DFT results

* Ir<sub>4</sub>As<sub>4</sub>TeSe<sub>3</sub> (space group R3): SCAN0 calculated band gap 2.68 eV
* W2Pt4Ni3 (space group C2/m): HSE06 calculated band gap 0.00 eV
* FeRhPdZn (110) (space group F-43m), 6.3 Å thin film: HISS calculated band gap 0.00 eV
* Rb<sub>3</sub>TeF (space group Pm-3m): LDA calculated band gap 2.23 eV
* MgBeHg<sub>8</sub>S<sub>4</sub>Se<sub>6</sub> (space group C2): r2SCAN50 calculated band gap 2.73 eV
* GaAlSSe<sub>2</sub> (space group Cc): B3LYP calculated band gap 3.56 eV
* Pb4CdTe5 (space group C2/m), (100) surface, 15.4 Å film: HSE06 calculated band gap 0.99 eV
* TaAu<sub>2</sub> (space group Cmmm): r2SCAN calculated band gap 0.00 eV
* Cd5S4Se (space group R-3m), (11-20) surface, 7.7 Å film: HSE06 calculated band gap 1.09 eV
* HgGa<sub>4</sub>As<sub>4</sub>S (11-20) (space group R3m), 8.0 Å thin film: r2SCAN calculated band gap 1.63 eV
* GaB<sub>2</sub>P<sub>3</sub> (100) (space group Imm2), 6.7 Å thin film: N12 calculated band gap 0.72 eV
* AgBSe<sub>2</sub> (110) (space group I-42d), 10.0 Å thin film: vdW-DF-C09 calculated band gap 1.81 eV
* CuCd2GaS4 (space group Cm), (010) surface, 5.8 Å film: LDA calculated band gap 0.92 eV
* Ru5Ir6Co (space group Immm), (001) surface, 5.7 Å film: r2SCAN (remark: doubtful) calculated band gap 0.00 eV
* LuTeH (11-20) (space group P-6m2), 3.9 Å thin film: HISS calculated band gap 1.89 eV
* SiGeS<sub>2</sub> (space group C2): rev-vdW-DF2 calculated band gap 0.29 eV
* SrPtIn (space group P2<sub>1</sub>3): HSE06 calculated band gap 0.00 eV
* TiCl2 (space group R3m), sheet, 2 layers: LDA calculated band gap 0.83 eV
* SrCaZn2Sn2 (space group P3m1): HSE06 calculated band gap 0.00 eV
* niobium disulfide (NbS<sub>2</sub>) (space group P-6m2), ultrathin sheet, 4 ML: v2-sregTM calculated band gap 0.00 eV [measured: bulk NbS2 (P63/mmc): band gap 0 eV (a metal, no gap)]
* BaAs<sub>3</sub> (010) (space group P2<sub>1</sub>/c), 15.7 Å thin film: HSEsol calculated band gap 0.00 eV
* CrAl (space group Pnma): r2SCAN calculated band gap 0.00 eV
* Ca<sub>2</sub>Au<sub>2</sub>Al, thin (100)-oriented layer, ca. 15 Å thick, in the ordered crystal's own setting, outermost Au sites occupied by Hg: N12 calculated band gap 0.00 eV
* FeCo<sub>3</sub> (10-10) (space group P-3m1), 6.4 Å thin film: HSE06 calculated band gap 0.00 eV